With HSE06, we obtain for PtCuGaCd (F-43m, no. 216) a cell volume per atom of 16 Å³/atom.

With HSE03, we obtain for Cr2Te2BrI (Pmm2) (spins alternating (010) planes) a maximum local spin moment of 3.411 μB.

Calculations on AlB2-type MgB2 (P6/mmm) with HSE06 yield a DOS within ~0.2 eV of E_F of 0.179 states/eV per atom and a ⟨v_F⟩ of 10.37 10⁵ m/s.

With r2SCAN, we obtain for CuCoSnSe4 (Imma, no. 74) a mass per unit volume of 6.328 g/cm3, a nearest-neighbor distance averaged over all atoms of 2.459 Å, a unit-cell parameter a of 7.393 Å, a length of lattice vector b of 7.508 Å, a cell parameter along the c axis of 10.53 Å and an average Se-site bond length (4 nearest neighbors) of 2.529 Å.

With PBEsol, we obtain for ordered W0.5Mo0.5Pd2 (P4/mmm, no. 123) a DOS within ~0.2 eV of E_F of 0.753 states/eV per atom.

Calculations on CsCu2P (I4_1/amd, no. 141) (pressurized to 0.5 GPa) with PET-MAD-S 1.6 (machine-learned potential) yield a cell volume per atom of 29 Å³/atom.

Calculations on Lu2AsTe (P-3m1, no. 164) with r2SCAN+SOC yield a DOS within ~0.4 eV of E_F of 0.363 states/eV per atom.

With r2SCAN, we obtain for Ba2ZrO2Se2 (I4/mmm, no. 139) (in the unit cell of Sr2ZrO2Se2) an elastic tensor component C33 of 152.3 GPa, an elastic tensor component C44 of 28.41 GPa, a ν_H of 0.286, a v_L (polycrystal) of 5.275 km/s, an aggregate shear-wave velocity V_S of 2.886 km/s and a Debye temperature from elastic wave velocities of 349.6 K.

With HSE06, we obtain for CuMo8 (I4/mmm) (+1% uniaxial strain along [110]) a cell volume per atom of 15 Å³/atom.

As measured, CBrN (Pmmn) has a formation enthalpy of 33.58 kcal/mol, or 0.4854 eV/atom (298 K). Calculations on CBrN (R3m, no. 160) with r2SCAN+D3(BJ) yield a heat of formation of 0.4 eV per atom.

With PBEsol, we obtain for Fe2AgGa3 (P4/mmm) (on the lattice of Fe2AgAl3) a DOS within ~0.2 eV of E_F of 0.789 states/eV per atom, a degree of spin polarisation around E_F of -53.95 % and a maximum local spin moment of 0.397 μB.

Calculations on CaPuO4 (R-3m, no. 166) with M06-SX yield a magnetization M of 0.3 μ_B/atom.

Calculations on CdMnGe (P4/nmm, no. 129) with r2SCAN yield a DOS within ~0.4 eV of E_F of 0.507 states/eV per atom and a maximum local spin moment of 3.726 μB.

With SG4, we obtain for Pt2Ni2AgRu3 (Amm2, no. 38) (remark: doubtful: it includes the strain energy of another functional's geometry) a configurational energy (I4mm ordering taken as zero) of -59.09 meV per atom.

With PBEsol, we obtain for YTlSeTe (P-6m2, no. 187) a heat of formation of -1.2 eV per atom.

With r2SCAN, we obtain for Cr4Fe2AlGa (Pmmn, no. 59) a DOS within ~0.4 eV of E_F of 0.727 states/eV per atom.

Experiment gives BiTe (P-3m1) a formation enthalpy of -34 kJ/mol (298 K, EMF of concentration cells). With PET-OMAD-S (machine-learned potential), we obtain for BiTe (bismuth monotelluride) (P4/mmm, no. 123) a heat of formation of -0.1 eV per atom.

Calculations on Sn3Te4 (R-3m) with HSE12s yield a DOS within ~0.2 eV of E_F of 0.186 states/eV per atom.

With MACE-MPA-0 (machine-learned potential), we obtain for LaIrCoO6 (P312, no. 149) (remark: without LO-TO splitting) a maximum zone-center phonon frequency (no LO-TO splitting) of 618 cm-1.

Calculations on C4H8I4Sn (P-42_1c, no. 114) (ε_biax = +1% in the (110) plane) with MACE-MPA-0+D3(BJ) (machine-learned potential) (remark: doubtful: it relaxed to a cell whose proportions differ from the given one's by over 8%) yield an E_strain of 0.213 meV per atom and a mean in-plane stress (negative in compression) of 0.176 GPa.

With SCAN+rVV10, we obtain for PdS2Br6 (P-1, no. 2) a cell volume per atom of 28 Å³/atom.

Calculations on HfVSe3Te (Pm, no. 6) (ferromagnetic (001) planes stacked antiferromagnetically) with MVS yield a DOS within ~0.4 eV of E_F of 0.539 states/eV per atom, a degree of spin polarisation around E_F of 5.99 % and a maximum local spin moment of 1.494 μB.

With PBEsol, we obtain for La2YBiO4Te2 (Amm2) a Debye temperature from elastic wave velocities of 268.4 K.

Calculations on Eu2H3Cl (P-3m1, no. 164) with SevenNet-l3i5 (machine-learned potential) yield a cell volume per atom of 16 Å³/atom.

Calculations on In3GaTeSe2S (P1, no. 1) with r2SCAN+D3(BJ) yield a directional harmonic mean hole mass ⟨1/m_h*⟩⁻¹ of 0.277 mₑ and a configurational energy (Pm ordering taken as zero) of 10.76 meV per atom.

With PET-OMAD-S (machine-learned potential), we obtain for ZnV2Se4 (C2/m, no. 12) (ε_biax = +1% in the (001) plane) a cell volume per atom of 18 Å³/atom.

With PBEsol, we obtain for Ag2Al (C2/c, no. 15) a DOS within ~0.2 eV of E_F of 0.296 states/eV per atom.

Calculations on CsH5P2O8 (P-1, no. 2) (ε_biax = +1.5% in the (100) plane) with r2SCAN (remark: doubtful) yield a directional harmonic mean hole mass ⟨1/m_h*⟩⁻¹ of 9.086 mₑ.

With r2SCAN, we obtain for TiW2Al5 (P4/mmm) a spectral reflectance at 589 nm of 53.61 %, a refractive index at a wavelength of 589 nm of 4.398, an extinction coefficient at 589 nm of 2.963, a refractive index at a wavelength of 193 nm of 2.268 and an extinction coefficient at 193 nm of 2.557.

When C20H14N2S6 (P21/c) at ambient pressure is measured, the volume is 12.11 Å³/atom (271 K, diffraction). With HSE06+D3(BJ), we obtain for C20H14N2S6 (P2_1/c, no. 14) (pressurized to 4.5 GPa) a cell volume per atom of 10 Å³/atom.

With r2SCAN, we obtain for Fe4ZnGa (C2/m, no. 12) (parallel spins) a DOS within ~0.4 eV of E_F of 0.354 states/eV per atom, a degree of spin polarisation around E_F of -4.27 % and a maximum local spin moment of 2.475 μB.

With r2SCAN, we obtain for BaNbS3 (Pm-3m) (+1.5% biaxial strain in the (001) plane, other dimensions held) a nearest-neighbor distance averaged over all atoms of 2.660 Å, a minimum first-shell coordination distance d_min of S of 2.439 Å and a maximum first-shell bond length around sulfur of 2.475 Å.